Computed values

We ran BEEF-vdW on the neutral Al_In defect in ordered In0.4Ga0.2Al0.4N in I-4m2, tetragonal (50-site supercell) and found that its theoretical widest gap near the Fermi level is 1.248 eV and its theoretical gap between filled and empty levels is 1.248 eV.

We ran DSH on the Ba_Na defect in BiNaF6 in R-3, rhombohedral (1 out of 4) (remark: doubtful) and found that its theoretical widest gap near the Fermi level is 6.234 eV and its net spin moment of the cell is 1 μB.

When Cs2Te3 in Immm, orthorhombic is calculated with DFT-r2SCAN, the theoretical widest gap near the Fermi level is 0.905 eV and the theoretical gap between filled and empty levels is 0.905 eV.

When the neutral Va_Sn defect (site 2 of 2) in ordered Sn1.5Si1.5N4 in C2, monoclinic (28-site supercell) is calculated with r2SCAN0, the theoretical widest gap near the Fermi level is 2.685 eV, the theoretical gap between filled and empty levels is 2.685 eV, the net spin moment of the cell is 4 μB and the largest spin moment on one atom is 0.612 μB.

We ran DFT-HSE06 on ordered Ge0.5Si0.5O2 in I-4, tetragonal and found that its theoretical widest gap near the Fermi level is 6.803 eV and its theoretical gap between filled and empty levels is 6.803 eV.

When the Ti_W defect (5-fold site) in alpha-W2La2O9 (1 out of 4) is calculated with DFT-HSE06, the theoretical widest gap near the Fermi level is 4.900 eV and the theoretical gap between filled and empty levels is 4.900 eV.

We ran r2SCAN50 on Ga6N2P3As in P3m1, trigonal (remark: doubtful: the k-mesh, or the interpolation on it, may be too coarse) and found that its theoretical widest gap near the Fermi level is 1.484 eV and its theoretical gap between filled and empty levels is 1.484 eV.

When the Nb_Te defect in PdTe2O5 in C2/c, monoclinic (1 out of 8) is calculated with DFT-PBEsol (remark: doubtful: it relaxed to a cell whose proportions differ from the given one's by over 8%), the theoretical widest gap near the Fermi level is 0.335 eV and the theoretical gap between filled and empty levels is 0.000 eV.

We ran DFT-r2SCAN on Se substituting for O in delafossite AgAlO2 in R-3m (1 in 26) and found that its theoretical widest gap near the Fermi level is 1.701 eV and its theoretical gap between filled and empty levels is 1.701 eV. Experimentally, undoped AgAlO2 (3-layer polytype, R-3m) has a band gap of 3.2 eV (powder, diffuse reflectance).

When the P_O defect (site 1 of 2) in HfY2MgO6 in R3, rhombohedral (1 out of 24) is calculated with DD-RSH-CAM (remark: doubtful), the theoretical widest gap near the Fermi level is 3.091 eV.

We ran BEEF-vdW on Mg2Cd3S2Se3 in Cm and found that its theoretical widest gap near the Fermi level is 1.169 eV and its theoretical gap between filled and empty levels is 1.169 eV.

When Zn substituting for Ga (site 1 of 2) in Ga3AlSb4 in P-4m2 (1 in 12) is calculated with DFT-HSE06, the theoretical widest gap near the Fermi level is 0.925 eV and the theoretical gap between filled and empty levels is 0.000 eV.

When Pm2O3 in P-3m1 is calculated with DFT-HSE06 (remark: 4f levels left out), the theoretical widest gap near the Fermi level is 5.302 eV and the theoretical gap between filled and empty levels is 5.302 eV.

We ran r2SCAN+rVV10 on CoI3 in C2/m, monoclinic and found that its theoretical widest gap near the Fermi level is 0.880 eV and its theoretical gap between filled and empty levels is 0.880 eV.

We ran DFT-HSE06 on the Pd_Sn defect in chalcopyrite SnCdP2 (1 out of 8) and found that its theoretical widest gap near the Fermi level is 0.440 eV and its theoretical gap between filled and empty levels is 0.000 eV. When undoped SnCdP2 (I-42d) is measured, the band gap is 1.16 eV (300 K, reflectance spectra).

We ran DD-r2SCANH on a neutral O vacancy (site 1 of 2) in Na5PuO6 in C2/m (36-atom cell) (remark: doubtful) and found that its theoretical widest gap near the Fermi level is 3.190 eV.

We ran DFT-HSE06 on the Al_Sn defect in ordered Cd1.5Zn0.5SnO4 in Imm2, orthorhombic (1 out of 4) and found that its theoretical widest gap near the Fermi level is 1.485 eV, its theoretical gap between filled and empty levels is 0.000 eV and its largest spin moment on one atom is 0.207 μB.

When the Sb_As defect in IrAsTe in P213, cubic (1 out of 8) is calculated with HISS, the theoretical widest gap near the Fermi level is 1.705 eV and the theoretical gap between filled and empty levels is 1.705 eV.

When delafossite InAgO2 in R-3m, rhombohedral is calculated with LDA+U, the theoretical widest gap near the Fermi level is 0.328 eV and the theoretical gap between filled and empty levels is 0.328 eV. As measured, it has a band gap of 1.9 eV (α, delafossite).

When the Fe_Cu defect in stannite SnHgCu2Te4 (1 out of 8) is calculated with DFT-HSE06 (remark: doubtful: the moment doesn't fit the electron count, so bands are partly filled on this k-mesh), the theoretical widest gap near the Fermi level is 0.285 eV, the theoretical gap between filled and empty levels is 0.000 eV, the net spin moment of the cell is 4 μB and the largest spin moment on one atom is 3.559 μB.

We ran BEEF-vdW on V substituting for Cr in CrOF3 in P41 (1 in 8) (remark: doubtful) and found that its theoretical widest gap near the Fermi level is 1.553 eV.

When In5Ga3TeSe7 in P3m1 is calculated with HSE06+D3(BJ), the theoretical widest gap near the Fermi level is 0.719 eV and the theoretical gap between filled and empty levels is 0.719 eV.

When Al2Ga3In2P7 in R3m, rhombohedral is calculated with TPSSh, the theoretical widest gap near the Fermi level is 1.771 eV and the theoretical gap between filled and empty levels is 1.771 eV.

When the neutral H_i defect in ordered Ge0.375Si0.625 in P-4m2, tetragonal (32-site supercell) is calculated with DFT-HSE06, the theoretical widest gap near the Fermi level is 0.728 eV and the theoretical gap between filled and empty levels is 0.000 eV.